First-principles data

A (11-20) slab of AsLi3 (P6/mmm, no. 191) (film 11.3 angstroms in thickness) was studied in DFT-PBEsol, where its ionization potential (IP) equals 4.00 eV.
A (110) slab of PTa (I41md, no. 109) (film 5.9 angstroms in thickness) was studied in DFT-PBE, where its calculated energy band gap equals 0.00 eV. In experiments on bulk PTa (I41md), the band gap is 0 eV (metallic, no gap).
In2N4ScY (C2/m, no. 12) was studied in PET-OMAD-S (machine-learned potential), where its ΔEf equals -0.90 eV atom⁻¹.
A (100) slab of AuCd-type MoPt (film 11.2 angstroms in thickness) was studied in PBE+SOC, where its work function equals 4.99 eV.
Within DFT-r2SCAN, oxygen-site nitrogen (next to 2 Nb and 1 Ti) in NbO4Ti (Imm2, no. 44) (x_N = 6.25%) (remark: doubtful) is found to have an electronic DOS in a window of about ±0.4 eV centered on the Fermi energy of 0.409 states/eV per atom.
ordered CdTe0.25Se0.75 (P-43m, no. 215) was studied in PET-OMAD-S (machine-learned potential), where its GH equals 14.20 GPa, its Hill-averaged Young's modulus equals 38.74 GPa, its alloy formation enthalpy from the F-43m parent compounds CdTe and CdSe equals 10.82 meV atom⁻¹, its Poisson's ratio (Voigt–Reuss–Hill average) equals 0.364, its speed of sound (longitudinal, polycrystalline) equals 3.412 km s⁻¹ and its transverse sound velocity vt of the polycrystalline aggregate equals 1.577 km s⁻¹.
Within DFT (LDA), the (010) surface of monoclinic Ga2S3 (Cc) (9.6 Å film) (remark: doubtful: it includes the strain energy of another functional's geometry) is found to have a surface energy γ of 0.63 J m-2.
Within HSE06@PBE, a (010) thin film of ordered Mg0.5Zn0.5O (t_film ≈ 11 Å, surface ∥ parent {10-10}_hex, Sn replacing the outermost Mg) is found to have a calculated minimum direct energy gap of 3.247 eV.
A neutral selenium vacancy (site 3 of 4) in MoSe8TaW2 (Pmm2, no. 25) (24-atom supercell, elemental reference states) was studied in rev-vdW-DF2, where its E_f equals 2.63 eV.
A sheet of 3R-WS2 (R3m) (1 layer) was studied in r2SCAN+rVV10 (remark: doubtful), where its harmonic mean of the directional hole effective masses equals 0.396 m0.
Within DFT-PBE, the (0001) surface of Fe3Co2 (R-3m) (4.1 Å film) is found to have a net magnetic moment μ of 2.37 Bohr magnetons per atom.
Within r2SCAN+rVV10, a two-dimensional crystal of beta-OPb (number of layers: 3) is found to have an ionization potential (IP) of 5.00 eV.
AgAs2Co (P-3m1, no. 164) was studied in SevenNet-l3i5 (machine-learned potential), where its frequency of the lowest Γ-point optical mode (negative values denote imaginary frequencies) equals 67.38 cm^-1.
Within DFT-PBE, neutral indium on the tellurium site (next to 2 Bi and 1 In) in a sheet of BiIn2SbTe6 (20-atom supercell, elemental reference states) is found to have an E_f of 1.14 eV.
Within DFT-PBEsol, boron-site carbon in perovskite-type BLaRh3 (substitution level 1/8) is found to have a ΔE_sub of 1.18 eV.
C5Ta2TiW2 (I4/mmm, no. 139) was studied in PET-MAD-S 1.6 (machine-learned potential), where its bulk modulus B equals 293 GPa.